S4 Se2 Zr3 in P-1, +0.5% equibiaxial strain in (001) by r²SCAN+D3(BJ) → volume 24 Å³ per atom
Hg3 S2 Te1 in P3m1 by Stillinger-Weber (force field) (remark: without LO-TO splitting) → highest zone-center phonon 338 cm⁻¹
ordered ZnS0.5Te0.5 in P-4m2, -2.25% equibiaxial strain in (110) by GLLB-SC → hole mass (harmonic mean over directions) 0.274 m_e
cubic perovskite barium zirconate, -1.6% [110] uniaxial strain by PBEsol → mean electronic relative permittivity 4.946; vs experiment: unstrained BaZrO3 (Pm-3m): electronic permittivity = 4
ZrWGe in P3m1 by PBE (remark: without LO-TO splitting) → highest zone-center phonon 266 cm⁻¹
Janus SnSSe in P3m1 by HSE06@PBE → calculated band gap 1.4 eV; vs experiment: SnSSe (alloy, P-3m1): band gap = 1.59 eV (nanostructure, diffuse reflectance)
HfO2 (hafnium oxide) in P42/nmc, +2.25% biaxial strain in (001), no Poisson relaxation by LDA → lowest optical phonon at the zone centre (negative if imaginary) 20.55 cm⁻¹, mean electronic relative permittivity 5.173; vs experiment: unstrained HfO2 (phase not stated): electronic permittivity = 4 (from refractive index squared)
Ge3 Sb4 in P31c by MACE-MPA-0 (machine-learned potential) → formation energy 0.2 eV per atom
Ca2SnPBr3 in P4/mmm, +1.5% uniaxial strain along [100] by r²SCAN → volume 30 Å³ per atom
Al1 Fe1 La2 O6 in P4/mmm by SevenNet-0 (machine-learned potential) → lowest optical phonon at the zone centre (negative if imaginary) 37.44 cm⁻¹
cubic BaCl2 in Fm-3m, -1.5% uniaxial strain along [001] by PBE → density 3.478 g/cm³, mean distance to the nearest neighbour 3.185 Å, shortest distance from Cl to its first shell of neighbours 3.185 Å, longest distance from Cl to its first shell of neighbours 3.185 Å, mean transverse strain 0.399 %; vs experiment: unstrained BaCl2 (Pnma): density = 3.9 g/cm³ (298 K)
CdZn2Te3 in I-4m2 by r²SCAN+D3(BJ)-ATM (remark: without LO-TO splitting) → highest zone-center phonon 187 cm⁻¹
CuPt-ordered Ga0.5Al0.5As in R3m, +3% [1-100] uniaxial strain by LDA → volume 23 Å³ per atom
B4 Cd1 Ge1 in Pmmm by rSCAN → density of states within about 0.2 eV of the Fermi level 0.230 states/eV per atom
Cd2Bi2O7 in C2/m by PBE → formation energy -0.8 eV per atom
breithauptite (nickel antimonide), P63/mmc starting geometry by LDA → calculated band gap 0.0 eV
alpha-aluminum hydride, -1.6% equibiaxial strain in (0001) by GW (G0W0@PBE) → calculated band gap 4.3 eV; vs experiment: unstrained AlH3 (R-3c): optical gap = 3.72 eV (powder, UV-vis diffuse reflectance absorption edge)
S5 Se1 W3, 2D slab, +2.25% uniaxial strain along the shortest lattice vector, other dimensions fixed by PBEsol → electron effective mass 0.30 electron masses
InS (indium monosulfide) in P-6m2 by PBE+D3(BJ) → elastic constant C13 13.57 GPa, elastic constant C33 34.16 GPa, elastic constant C44 11.09 GPa, Poisson's ratio (Hill average) 0.264
Al3 Pt2 in P-3m1, -2.4% biaxial strain in (0001), no Poisson relaxation by MACE-MPA-0 (machine-learned potential) → energy relative to the unstrained cell 22.09 meV/atom, mean in-plane stress, positive in tension -9.768 GPa
ordered W0.75Mo0.25B2 in P3m1 by PBE → density of states within about 0.4 eV of the Fermi level 0.284 states/eV per atom
Lu6ZnInC2 in P4/mmm, +2.25% shear strain between [001] and [110] by PBEsol+D3 → density of states within about 0.2 eV of the Fermi level 0.700 states/eV per atom
hcp hafnium by PBEsol (remark: without LO-TO splitting) → highest zone-center phonon 106 cm⁻¹
PdTe2 in P-3m1, at 4 GPa by revPBE → density of states within about 0.2 eV of the Fermi level 0.475 states/eV per atom, mean Fermi velocity 6.897 10⁵ m/s
ordered Ba0.5Ca0.5O in P-6m2 by rigid-ion Morse (force field) → lowest optical phonon at the zone centre (negative if imaginary) 128.8 cm⁻¹
HfTiV2O8 in P2 by PBEsol → formation energy -2.9 eV per atom
Co1 Pt1 Si1 in F-43m by PBEsol → density of states within about 0.2 eV of the Fermi level 0.493 states/eV per atom, mean Fermi velocity 5.839 10⁵ m/s, shear modulus (Hill average) 79.20 GPa, Young's modulus (Hill average) 212.3 GPa, elastic constant C11 377.6 GPa, elastic constant C12 143.5 GPa
Ba4 Bi3 in I-43d by PET-OMAD-S (machine-learned potential) → volume 41 Å³ per atom; vs experiment: volume = 41.94 Å³/atom (diffraction)
ordered Hf0.5Zr0.5S2 in Pc, with the lattice vectors of HfTiS4 by PBEsol → hole mass (harmonic mean over directions) 0.437 m_e
cubic PbHfO3 in Pm-3m by revPBE → calculated smallest direct gap 2.598 eV; vs experiment: PbHfO3 (perovskite, Pbam): band gap = 3.4 eV (optical measurement)
Al3GaO6 in R3, +1% biaxial strain in the (0001) plane by HSE06@PBE → calculated smallest direct gap 6.414 eV; vs experiment: Al3GaO6 (alloy, R-3c): band gap = 7.88 eV (film, XPS energy-loss onset)
Se5 Ta2 in Pmm2 by SevenNet-0 (machine-learned potential) → formation energy -0.4 eV per atom